DFT results

We ran r2SCAN on hcp Cd (space group P63/mmc) and found that its calculated band gap Eg is 0.00 eV. Experimentally, it has a band gap of 0 eV (a metal, no gap). When CdAl₄B₇ (space group P3̄m1, No. 164) is calculated with r2SCAN, the calculated band gap Eg is 0.00 eV. We ran r²SCANh on Mg₅Zn₂₁Ga₂Se₂₈ (space group Cm, No. 8) and found that its calculated band gap Eg is 1.10 eV. When MgCr₂Pt₉ (space group Cmmm, No. 65) is calculated with HSE06, the calculated band gap Eg is 0.00 eV. We ran r²SCANh on TlAgZn₂Se₄ (space group I4̄2m, No. 121) and found that its calculated band gap Eg is 0.92 eV. We ran HSE06 on Co2FeGa (space group Fm-3m) and found that its calculated band gap Eg is 0.00 eV. In the lab, it shows a band gap of 0 eV (metallic, no gap). We ran r2SCAN on Ir5Be3Si2 (space group R-3m) and found that its calculated band gap Eg is 0.00 eV. We ran HSE06 on KMg₁₂O₁₀F₅ (space group P4/mmm, No. 123) and found that its calculated band gap Eg is 6.19 eV. We ran HSE06 on GaZrF₇ (space group Pnma, No. 62) and found that its calculated band gap Eg is 8.00 eV. When In(SeH)Se (space group Pna2₁, No. 33) is calculated with r²SCANh, the calculated band gap Eg is 2.31 eV. We ran r2SCAN on KMgP (space group P4/nmm, No. 129) and found that its calculated band gap Eg is 2.30 eV. We ran r2SCAN on AlTi2Nb26S48 (space group P-31m) and found that its calculated band gap Eg is 0.00 eV. When Zn₂As₂O₇ (space group C2/c, No. 15) is calculated with GW (G0W0@r²SCAN), the calculated band gap Eg is 5.09 eV. When ZrS₂ (space group Pnma, No. 62) is calculated with r²SCAN+rVV10, the calculated band gap Eg is 1.16 eV. Experimentally, ZrS2 (P-3m1) has a band gap of 1.82 eV. When Sc₄GeN₃ (space group P6₃/mmc, No. 194) is calculated with r2SCAN, the calculated band gap Eg is 0.00 eV. We ran HSEsol on tetragonal SrTiO₃ (space group I4/mcm, No. 140) and found that its calculated band gap Eg is 3.42 eV. In the lab, it shows a band gap of 3.26 eV (perovskite, single crystal, 3 K, optical absorption). We ran HSE06 on La₂BiInN₂ (space group P6₃mc, No. 186) and found that its calculated band gap Eg is 0.15 eV. We ran HSEsol on ZnBeSe₂ (space group Pmn2₁, No. 31) and found that its calculated band gap Eg is 3.31 eV. When Cs₂TeBrClF₄ (space group C2/c, No. 15) is calculated with r2SCAN, the calculated band gap Eg is 4.12 eV. When Hg₂Cd₂TeSe₃ (space group C2, No. 5) is calculated with r²SCAN+rVV10, the calculated band gap Eg is 0.18 eV. When Na₁₇CaMg₁₈IrBi₁₇ (space group P4mm, No. 99) is calculated with HSE06, the calculated band gap Eg is 0.00 eV. We ran r2SCAN on KAuTe (space group P6₃/mmc, No. 194) and found that its calculated band gap Eg is 0.00 eV. When SnIrO₄ (space group Cmmm, No. 65) is calculated with r2SCAN, the calculated band gap Eg is 0.00 eV. We ran HSE06 on anti-Ruddlesden-Popper Ba4Sb2O (space group I4/mmm) and found that its calculated band gap Eg is 1.19 eV.